Calculated properties

Sr3BaO4 (Pm-3m) by SevenNet-0 (machine-learned potential) => ΔE_f -2.67 eV/atom
KNi2Se2 (I4/mmm, No. 139), at 8 GPa by rev-vdW-DF2 => V/N 17.4 A^3/atom; vs measured: KNi2Se2 (I4/mmm) at ambient pressure: volume = 20.49 Å³/atom (diffraction)
Sc3Al2N5 (R-3m, No. 166), +1% biaxial strain in the (0001) plane by GGA-PBEsol => lowest q = 0 optical phonon frequency ν_opt (minus sign if imaginary) 119.5 1/cm
LiTaRuGe (F-43m, No. 216) by PET-OMat-S (machine-learned potential) => bulk modulus 172 GPa
LaGaCO (R-3m) by HSE => computed bandgap energy 1.67 eV
Sr2ThS4 (Cmmm) by r²SCAN => ΔE_f -2.38 eV/atom
SrSb2HfO6 (R3, No. 146) by HISS (remark: doubtful) => lowest q = 0 optical phonon frequency ν_opt (minus sign if imaginary) 27.48 1/cm
Al4BAs3Sb2 (R3m) by GGA-PBEsol => V/N 23.5 A^3/atom
CoNi2Ga3 (P4/mmm, No. 123) by r2SCAN+rVV10 => ΔE_f -0.31 eV/atom
rutile vanadium(IV) oxide, at 2.5 GPa by GGA-PBEsol (remark: without LO-TO splitting) => highest phonon wavenumber at q = 0 (without LO–TO splitting) 710 1/cm; vs measured: VO2 (low-temperature phase, P21/c) at ambient pressure: highest zone-centre phonon = 710 cm⁻¹ (infrared-active, E perpendicular to a_m, infrared spectroscopy)
potassium hexafluoroarsenate(V) (R-3, No. 148) by PET-OMAD-S+D3(BJ) (machine-learned potential) => lowest q = 0 optical phonon frequency ν_opt (minus sign if imaginary) 55.15 1/cm
vanadium diantimonide (I4/mcm, No. 140), on the lattice of FeSb2 by r²SCAN (remark: without LO-TO splitting) => highest phonon wavenumber at q = 0 (without LO–TO splitting) 222 1/cm
AuAgCu (I4mm, No. 107) by EAM (force field) => lowest q = 0 optical phonon frequency ν_opt (minus sign if imaginary) 89.44 1/cm
CoC2N2S2 (C2/m) by HSE => max. atomic spin moment m_s 2.575 μB; vs measured: ordered moment = 3.018 μB (for Co, 1.5 K, powder neutron diffraction)
KBaAs (F-43m, No. 216) by GGA-PBEsol (remark: without LO-TO splitting) => highest phonon wavenumber at q = 0 (without LO–TO splitting) 131 1/cm
Ba2YSbO6 (R-3, No. 148) by GGA-PBEsol (remark: doubtful) => unit cell dimension c 14.55 Å